Computed values

MACE-MPA-0 (a learned potential that was trained on PBE), at its own relaxed structure and not DFT's gives TiMn2 Laves phase a mean atomic volume of 12.7 Å3/atom. Experiment gives TiMn2 (P63/mmc) a volume of 13.27 Å³/atom (diffraction).
SCAN gives orthorhombic LaScO3 (space group Pnma) a lattice parameter a of 5.778 Å, a lattice constant b of 8.088 Å and a c of 5.665 Å. Measurements on LaScO3 (Pnma) find a = 5.794, b = 8.095, c = 5.678 Å (295 K, on the paper's own axes).
r2SCAN, corrected for spin-orbit coupling gives orthorhombic iridium diselenide (IrSe2) (space group Pnma) a computed minimum direct energy gap of 0.60 eV.
rVV10 gives tetragonal scheelite BiVO4 (space group I41/a) a lattice parameter a of 5.184 Å and a c of 11.776 Å. When it is measured, a = 5.147, c = 11.722 Å (tetragonal scheelite type).
r2SCAN+D3 gives rock salt chromium nitride (space group Fm-3m) a νTO(Γ) of 394 1/cm.
B3LYP predicts that Heusler Pd2HfAl (space group Fm-3m) has a mean atomic volume of 16.9 Å3/atom.
vdW-DF-cx gives orthorhombic CsTmCdTe3 (cesium thulium cadmium telluride) (space group Cmcm) (remark: 4f levels left out) a computed E_gap of 1.42 eV. Measurements on it find a band gap of 2.01 eV (orthorhombic).
r2SCAN+D3 predicts that triclinic CuSO4·5H2O (space group P-1) has a lattice parameter a of 5.947 Å, a lattice constant b of 6.004 Å, a c of 10.523 Å, an α of 77.33 deg, a β of 82.45 deg and a unit-cell parameter γ of 72.73 deg. Measurements on it find a = 5.968, b = 6.096, c = 10.637 Å (single crystal, 100 K, single-crystal X-ray diffraction, on the paper's own axes).
B3LYP gives Nb3Se5Cl7 (space group P21/m) (on the r2SCAN+rVV10 structure) (remark: it relaxed far from the starting structure) a computed minimum direct energy gap of 2.44 eV. In experiments on it, the band gap is 1.49 eV (monoclinic, 300 K).
vdW-DF-cx predicts that In4Se3 (space group Pnnm) has a compressional wave velocity vp of 3.13 km/s, a shear sound velocity of 1.72 km/s and a TD of 188 K. Measurements on it find a longitudinal speed of sound of 3.15 km/s (polycrystal, ultrasonic measurement), a transverse speed of sound of 1.81 km/s (polycrystal, ultrasonic measurement) and a Debye temperature of 198 K (from elastic constants, ultrasonic pulse-echo).
B3LYP gives orthorhombic EuCdGeSe4 (space group Ama2) an E_f of -1.02 eV/atom.
BLYP predicts that spinel mercury chromium sulfide has a lattice parameter a of 10.543 Å. Experimentally, HgCr2S4 (Fd-3m) has a = 10.206 Å (spinel).
LAK predicts that rock-salt SrSe (space group Fm-3m) has a C33 of 106 GPa, a C44 of 23.7 GPa and a C66 of 23.7 GPa.
vdW-DF3-opt2 predicts that xenotime holmium phosphate has an E_f of -3.22 eV/atom. Experiment gives HoPO4 (I41/amd) a formation enthalpy of -1972 kJ/mol, or -3.406 eV/atom (powder, 298.15 K, oxide-melt solution calorimetry).
r2SCAN+D4 gives CoBr2 (space group P-3m1) a spin contribution to the Co magnetic moment of 2.58 Bohr magnetons. In the lab, it shows an ordered moment of 2.8 μB (hexagonal, for Co, neutron diffraction).
revTPSS gives 3C-silicon carbide a compressional wave velocity vp of 12.1 km/s, a shear sound velocity of 7.62 km/s and a TD of 1134 K. As measured, it has a longitudinal speed of sound of 11.2 km/s (cubic) and a Debye temperature of 1200 K (3C). As measured, SiC (phase not stated) has a transverse speed of sound of 7.3 km/s.
SCAN predicts that monazite lanthanum phosphate has a mean atomic volume of 12.8 Å3/atom. When it is measured, the volume is 12.79 Å³/atom (diffraction).
HSE06+D3 predicts that FeSi-type RuGe has a computed minimum direct energy gap of 0.72 eV. As measured, RuGe (P213) has a band gap of 0.15 eV (B20 cubic, ceramic, electrical resistivity).
B3LYP gives ReCl3 (space group R-3m) (remark: it relaxed far from the starting structure) an E_f of -0.82 eV/atom. In experiments on it, the formation enthalpy is -264 kJ/mol, or -0.684 eV/atom (298 K).
PBE+D3 gives cubic titanium tetrabromide a lattice parameter a of 11.135 Å. Experiment gives it a = 11.272 Å (cubic).
OFR2 gives filled skutterudite CeFe4P12 (space group Im-3) a spin contribution to the Ce magnetic moment of 0.00 Bohr magnetons.
MS2 predicts that Bi2MnTe4 (space group R-3m) has a G (polycrystalline average) of 16.5 GPa, a tensile modulus (isotropic) of 39.8 GPa, an isotropic Poisson ratio ν of 0.203, a C11 of 64.4 GPa, a C12 of 18.4 GPa and a C13 of 12.3 GPa.
BEEF-vdW, Reuss's bound, as under hydrostatic pressure gives manganese metasilicate clinopyroxene a B0 of 60 GPa. Experimentally, it has a bulk modulus of 102 GPa (clinopyroxene P21/c).
r2SCAN meta-GGA gives CsCl-type cesium bromide (space group Pm-3m) (structure relaxed with r2SCAN+rVV10) an ε∞ of 2.95. Experiment gives it an electronic permittivity of 2.83.
r2SCAN meta-GGA predicts that rutile MgF2 (space group P42/mnm) (remark: of the electrons alone, at long wavelengths) has a refractive index n of 1.39 and a birefringence magnitude of 0.0106. Experiment gives MgF2 (P42/mnm) a refractive index of 1.39 (at 500 nm, wavelength approximate) and a size of the birefringence of 0.012 (single crystal, green light, optically positive).
optB86b-vdW gives chromium germanium carbide MAX phase a G (polycrystalline average) of 91.4 GPa, a tensile modulus (isotropic) of 237 GPa, an isotropic Poisson ratio ν of 0.297, a C11 of 295 GPa, a C12 of 136 GPa and a C13 of 138 GPa. Experimentally, it has a shear modulus of 80 GPa (211 MAX phase), a Young's modulus of 200 GPa (polycrystal) and a Poisson's ratio of 0.29 (ultrasound).
QSGW predicts that monoclinic Ca5(BO3)3F (space group Cm) (structure from r2SCAN relaxation) has a computed E_gap of 9.04 eV.
PBE+D3 gives zircon-type cerium vanadate a spin contribution to the Ce magnetic moment of 0.71 Bohr magnetons.
optB86b-vdW gives monoclinic K3Ta2AsS11 (space group Cc) a lattice parameter a of 14.310 Å, a lattice constant b of 12.387 Å, a c of 9.451 Å and a β of 100.13 deg.
DFT-LDA predicts that cubic potassium hydride (KH) (space group Fm-3m) has an E_f of -0.32 eV/atom. In the lab, it shows a formation enthalpy of -14.45 kcal/mol, or -0.3133 eV/atom (rock-salt).
r2SCAN meta-GGA predicts that hexagonal Lu5Ge3 (lutetium germanide) (space group P63/mcm) has a cohesive energy of 5.03 eV/atom.
vdW-DF3-opt2 predicts that monoclinic CaB3O3(OH)5·4H2O (space group P21/c) (remark: it relaxed far from the starting structure) has a B0 of 36 GPa.